Computed values

| compound | symmetry | system | functional | result | observed |
|---|---|---|---|---|---|
| KNaRb₂Se₂ | P4mm, #99 | - | HSE | theoretical E_g (direct) 2.300 eV; median optical transition energy 6.006 eV | - |
| beta-TaNO | P21/c | +0.8% biaxial strain in the (010) plane | PBE0+SOC | theoretical E_g (direct) 4.101 eV | unstrained TaNO (P21/c): smallest direct gap 2.67 eV (powder, optical) |